Calculated properties

Calculations on 2H-barium manganite (P6_3/mmc, #194) (no spin) with DFT (PBE) yield a mean atomic volume of 14 Å3/atom. Experimentally, BaMnO3 (P63/mmc) has a volume of 13.54 Å³/atom (diffraction).
Calculations on W3Mn (R-3m, #166) with DFT (PBEsol) yield a mean atomic volume of 15 Å3/atom.